compound  symmetry  case  method  remark  result  experimental value
tetragonal magnesium sulphide (MgS)  P42/mnm, #136  at 2 gigapascals  DD-r2SCANH  -  calculated bandgap energy 5.7 eV  -
orthorhombic yttrium monoaluminate (YAlO3)  Pmc21, #26  -  PBEsol  without LO-TO splitting  ω_max(Γ) 803 cm^-1  -
IrAg7  Fm-3m  -  LDA  -  atomic volume 16 A^3/atom  -
monoclinic NaSbOCl4  C2/m, #12  -  rVV10  doubtful  hole effective mass (harmonic mean over directions) 1.678 mₑ  -
B1 zirconium mononitride  -  (111) in-plane biaxial strain of -3%  PBEsol  -  bulk resistivity at room temperature 10 uOhm cm  unstrained ZrN (fcc, Fm-3m): resistivity 21 μΩ cm
Al5P2As2Sb  R3m  -  r2SCAN+D3(BJ)-ATM  -  formation energy per atom -0.5 eV atom⁻¹  -
orthorhombic Ba2Pd3  Immm, #71  -  PBEsol  -  average DOS within approximately ±0.2 eV of the Fermi level 0.336 states/eV per atom; isotropic shear modulus μ (Hill approximation) 20.88 GPa; Hill-averaged Young's modulus 56.40 GPa; Poisson's ratio νH in the Hill approximation 0.350; polycrystalline longitudinal elastic wave velocity vl 3.343 km/s; S-wave velocity of the polycrystalline material 1.605 km/s  -
monoclinic Mg4PtAu3Ga2  C2, #5  -  PBEsol  -  compression modulus 92 GPa  -
rhombohedral NaLi2P  R3m, #160  -  HSE06  -  calculated minimum direct energy gap 1.226 eV  -
rhombohedral Y2VAu3  R-3m, #166  -  HSE06  -  average DOS within approximately ±0.2 eV of the Fermi level 0.452 states/eV per atom; spin polarisation in the vicinity of the Fermi level -35.19 %; largest atomic spin magnetic moment 2.983 μB  -
rhombohedral V2GaC  R-3m, #166  -  r2SCAN  -  bulk resistivity at room temperature 25 uOhm cm  -
triclinic BaSbO3  P-1, #2  -  SevenNet-l3i5 (machine-learned potential)  -  Debye temperature (elastic) 324.3 K  -
cubic MgZr3P  Pm-3m, #221  -  HSE06  -  average DOS within approximately ±0.2 eV of the Fermi level 0.535 states/eV per atom; isotropic shear modulus μ (Hill approximation) 59.81 GPa; Hill-averaged Young's modulus 150.3 GPa; elastic stiffness constant C11 252.8 GPa; elastic stiffness constant C12 27.76 GPa; elastic stiffness constant C44 38.07 GPa  -
hexagonal RbGaPH  P63mc, #186  -  HSE06  -  calculated bandgap energy 2.7 eV  -
tetragonal ordered Hf0.5Zr0.5GeAs  P4mm, #99  -  HSE06  doubtful  average DOS within approximately ±0.2 eV of the Fermi level 0.283 states/eV per atom  -
rhombohedral In2BiTe  R-3m, #166  -  PBEsol  -  compression modulus 49 GPa  -
cubic NiAu2Zn  Fm-3m, #225  -  PBEsol  -  calculated bandgap energy 0.0 eV  -
trigonal ordered Hf0.5Ti0.5N  P-3m1, #164  -  SevenNet-0 (machine-learned potential)  -  elastic stiffness constant C44 114.9 GPa; Poisson's ratio νH in the Hill approximation 0.314; polycrystalline longitudinal elastic wave velocity vl 6.658 km/s; S-wave velocity of the polycrystalline material 3.466 km/s; Debye temperature (elastic) 523.8 K  -
BeCdGeSO3  P1  -  r2SCAN  -  ρ 4.571 g/cc; ⟨dNN⟩ 1.788 Å; a 4.667 Å; cell parameter along the b axis 4.939 Å; length of lattice vector c 5.352 Å; average nearest-neighbor distance around O (CN = 2) 1.670 Å  -
orthorhombic Sn2Si  Imma, #74  -  MACE-MPA-0 (machine-learned potential)  -  atomic volume 29 A^3/atom  -
tetragonal NbW  P4/nmm, #129  -  r2SCAN  -  atomic volume 17 A^3/atom  -
TiVGe  I4/mmm  -  HSE12+SOC  -  calculated bandgap energy 0.0 eV  -
Te2O2I7Br  P1  on the lattice of W2O2I7Br  rVV10  without LO-TO splitting  ω_max(Γ) 656 cm^-1  -
cubic mercuric telluride (HgTe)  F-43m, #216  (001) in-plane biaxial strain of +2.4%  SOGGA  without LO-TO splitting  ω_max(Γ) 111 cm^-1  HgTe (zinc blende, F-43m): highest zone-centre phonon 116 cm⁻¹ (film, 1.5 K, resonant Raman scattering)
orthorhombic TiTaCo2Si2  Amm2, #38  (010) in-plane biaxial strain of -1.2%  r2SCAN  -  average DOS within approximately ±0.2 eV of the Fermi level 0.661 states/eV per atom; E_strained − E_unstrained 1.604 meV/atom; mean biaxial stress (tension positive) -1.499 GPa  -
tetragonal ordered In0.25Al0.75P  I-42m, #121  -  mBEEF  -  atomic volume 22 A^3/atom  -
CaGeO3 perovskite  Pnma  -2.25% biaxial strain in the (100) plane, other dimensions held  HSE06  -  calculated minimum direct energy gap 4.659 eV  -
tetragonal YAg2  I4/mmm, #139  -  PBEsol  -  resistivity–mean free path product in the basal plane 15.00 10⁻¹⁶ Ω m²; out-of-plane (c-axis) ρλ product 17.79 10⁻¹⁶ Ω m²  -
tetragonal Ir2CuZn  P4mm, #99  -  PBEsol  -  compression modulus 220 GPa  -
trigonal InPbS3  P-31m, #162  -  BEEF-vdW  -  formation energy per atom -0.3 eV atom⁻¹  -
delafossite CuAlO2  R-3m  -  LDA  doubtful: it includes the strain energy of another functional's geometry  formation energy per atom -2.4 eV atom⁻¹  -
Y4AsS3  I4/mmm  -  AM05  -  average DOS within approximately ±0.2 eV of the Fermi level 0.395 states/eV per atom  -